Simulation summary

Crystal  Symmetry  Case  Theory  Remark  Result  experimental value
Ta2WMo2  Fmmm  (010) surface, 4.6 Å film  r2SCAN  doubtful: it includes the strain energy of another functional's geometry  γ_surf 2.86 J m-2  -
MgZn2O3  Cm  -  HSE06@PBE  -  calculated bandgap energy 3.39 eV  MgZn2O3 (alloy, P63mc): band gap = 3.99 eV (film, optical transmission)
Si2CGe  P3m1  -  PBEsol  -  lattice parameter along the a axis 3.484 Å; c lattice constant 11.80 Å  -
intermetallic ZnAg3  P63/mmc  Cu_Zn center, x_Cu = 25%  optB88-vdW  -  N(E) within ~0.4 eV of E_F 0.291 states/eV per atom  -
InGaNSb  R3m  (11-20) slab, 3.9 Å thick  PBEsol  -  valence band maximum below the vacuum level 5.11 eV  -
Pb4S2SeTe  R3m  -  optB88-vdW  -  calculated largest energy gap near the Fermi level 0.647 eV; calculated energy of the lowest unoccupied state relative to the highest occupied state 0.647 eV  -
InGa2N3  Cm  -  PBEsol  -  lattice parameter along the a axis 17.20 Å; lattice parameter b 3.290 Å; c lattice constant 5.378 Å; ρ_calc 6.468 g/cm^3; nearest-neighbor distance averaged over all atoms 1.972 Å; conventional unit cell angle β 90.09 °  -
CdMg2ZnS3Se  Cm  -  r²SCAN+rVV10  -  conduction-band effective mass 0.22 m0  -